Simulation summary

MACE-MPA-0 (machine-learned potential) gives L12 NiFe3 (space group Pm-3m) a cell volume per atom of 11.6 A^3/atom.
PET-OMat-S+D3(BJ) (machine-learned potential) gives ZnBeSTe (space group R3m) a cell volume per atom of 20.7 A^3/atom.
DFT (PBEsol) predicts that InGa2PAs2 (space group I-4m2) has a cell volume per atom of 23.5 A^3/atom.
PET-OMAD-S (machine-learned potential) gives AgNaCl2 (space group P4/mmm) a cell volume per atom of 20.8 A^3/atom.
DFT (PBE) gives Ni2Ge (space group Pnma) a cell volume per atom of 12.0 A^3/atom.
DFT-LDA predicts that Sc3In3Ga2BAl3N12 (space group P3) has a cell volume per atom of 11.9 A^3/atom.
PET-MAD-S 1.6 (machine-learned potential) gives TaGeSi (space group P3212) a cell volume per atom of 15.0 A^3/atom.
When ZnGeN2 (Pna21) is measured, the volume is 11.40 Å³/atom (diffraction). DFT (PBEsol) predicts that ZnGeN2 (space group R-3m) has a cell volume per atom of 9.5 A^3/atom.
GFN1-xTB (tight binding) predicts that Si2Ge3C3 (space group R3m) has a cell volume per atom of 14.7 A^3/atom.
MACE-MPA-0 (machine-learned potential) gives ScLa3 (space group Pm-3m) a cell volume per atom of 33.8 A^3/atom.
PET-OMat-S (machine-learned potential) gives Fe2CoNi (space group P4/mmm) a cell volume per atom of 11.4 A^3/atom.
DFT (PBEsol) predicts that Al3InN4 (space group C2/m) has a cell volume per atom of 9.5 A^3/atom.
PET-OMat-S (machine-learned potential) gives InGaN2 (space group Pmn21) a cell volume per atom of 13.8 A^3/atom.
RPBE+D3 gives LaGaTe3 (space group P3m1) a cell volume per atom of 36.2 A^3/atom.
rev-vdW-DF2 predicts that Cu2AlGaS4 (space group I-4) has a cell volume per atom of 18.9 A^3/atom.
Measurements on Al2O3 (C2/m) find a volume of 9.37 Å³/atom (diffraction). SevenNet-l3i5+D3(BJ) (machine-learned potential) gives theta-Al2O3 (space group C2/m) a cell volume per atom of 9.5 A^3/atom.